According to PBE, Cu2 Se4 Ti1 Zn1 in I4̄2m has a volume of 22.9 Å³/atom.
According to PBEsol, ZrO2 in P42/nmc (+3% uniaxial strain along [110]) has an electron effective mass of 0.73 m_e.
According to SevenNet-l3i5 (machine-learned potential), Pt5InP in P4/mmm has a volume of 16.2 Å³/atom.
In the lab, RuAl (Pm-3m) shows a volume of 13.39 Å³/atom (diffraction). At the PET-MAD-S 1.6 (machine-learned potential) level, B2 RuAl shows a volume of 13.2 Å³/atom.
At the optB86b-vdW level, In5Al2GaTe8 in C2 shows a calculated smallest direct gap of 0.778 eV.
At the mBJ level, Al1 B2 N3 in Cm (remark: doubtful) shows a hole mass (harmonic mean over directions) of 1.142 m_e.
At the WC level, Cd2 Hg1 Se1 Te2 in I4̄m2 shows a formation energy of -0.35 eV/atom.
At the PBE level, LiScFe2O4 in P4/mmm (at 4 GPa) shows a change in volume of -3.630 %.
According to r²SCAN, AgBiO2 in R-3m has a lowest optical phonon at the zone centre (negative if imaginary) of 32.42 cm⁻¹.
According to PBE, Al2 Ga1 N4 Sc1 in P4mm (uniaxial [100] strain of -3%) (remark: doubtful) has a mean electronic relative permittivity of 9.795 and a long-wavelength refractive index (mean over directions) of 3.130.
At the LDA level, N3 P1 Ti1 in Amm2 shows a volume of 12.6 Å³/atom.
According to EAM (force field), Al1 Ni3 in Fm3̄m (3 GPa) has a lowest optical phonon at the zone centre (negative if imaginary) of 232.8 cm⁻¹.
At the PET-OMat-S (machine-learned potential) level, C1 Hf2 Mo2 N3 in P6̄m2 shows a formation energy of -0.80 eV/atom.
According to PBEsol, Ge2 O8 Si1 Sn1 in Pm ((001) biaxial strain, ε = +0.5%) has a volume of 9.8 Å³/atom.
According to WC, Mo1 Nb1 in R3̄m (remark: doubtful: it includes the strain energy of another functional's geometry) has an energy relative to the Cmmm order of -10.09 meV/atom.
According to HSE06@PBE, Ga1 N4 Y3 in Cmmm has a calculated smallest direct gap of 1.792 eV.
At the PET-OMAD-S (machine-learned potential) level, Cd2 Se3 Sn2 Te1 in Pmmm ((001) biaxial strain, ε = +1.5%) shows an energy relative to the unstrained cell of 3.181 meV/atom and a mean in-plane stress, positive in tension of 1.324 GPa.
According to RPBE, CoPtCu2 in P4mm has a density of states within about 0.2 eV of the Fermi level of 0.641 states/eV per atom, a mean Fermi velocity of 3.683 10⁵ m/s, a spin polarisation near the Fermi level of -40.82 % and a largest spin moment on one atom of 1.711 μB.
According to SCAN, Bi2 O6 Pb1 Sn1 in Pmm2 has a formation energy of -1.23 eV/atom.
According to PBE, Hf1 N4 Ta1 Ti2 in P3m1 (sheared by +1.8% between the [0001] and [11̄00] axes) has a calculated band gap of 0.00 eV.
At the PBEsol level, Ag3 Al2 Cu3 in R3̄m shows a volume of 14.1 Å³/atom.
According to PET-OMAD-S (machine-learned potential), B2NAs in P-6m2 (remark: doubtful: it includes the strain energy of another functional's geometry) has a formation energy of 0.70 eV/atom.
Measurements on BaTiO3 (P4mm) find a band gap of 3.3 eV (n-type). According to GW (G0W0 from PBE), rhombohedral BaTiO₃ (4 GPa) has a calculated band gap of 3.96 eV.
At the r²SCAN level, C8 Si5 Ti3 in P4̄ shows a hole mass (harmonic mean over directions) of 1.577 m_e.
According to r2SCAN+rVV10, Nb1 Re1 S2 Te2 in Pm (remark: doubtful: it includes the strain energy of another functional's geometry) has a formation energy of -0.53 eV/atom.
At the Vashishta (force field) level, coesite (SiO₂) ((001) biaxial strain, ε = -4.5%) shows an energy relative to the unstrained cell of 14.82 meV/atom and a mean in-plane stress, positive in tension of -4.647 GPa.
At the PBE level, GeSi7C8 in P3m1 shows a hole mass (harmonic mean over directions) of 0.616 m_e.
According to PBE, Y2Ga2AlInN6 in P1 (-0.8% biaxial strain in the (001) plane) has a hole mass (harmonic mean over directions) of 1.540 m_e, an energy relative to the unstrained cell of 1.400 meV/atom and a mean in-plane stress, positive in tension of -2.006 GPa.
According to PET-OMat-S (machine-learned potential), Co4 Fe5 Ni1 in Cmmm ((001) plane strained biaxially by +2.4%, remaining dimensions unchanged) has an energy relative to the unstrained cell of 14.21 meV/atom and a mean in-plane stress, positive in tension of 7.913 GPa.
At the GLLB-SC level, Ruddlesden-Popper Sr2ZrO4 in I4/mmm shows a calculated smallest direct gap of 6.264 eV.
According to LDA, Ba1 Ca1 Mn2 O6 in P6̄m2 (cell parameters taken from BaSrMn₂O₆) has a largest spin moment on one atom of 2.565 μB.
According to EAM (force field), W3Ta3PtAg in Pmmm (remark: doubtful: it relaxed to a cell whose proportions differ from the given one's by over 8%) has a volume of 17.1 Å³/atom.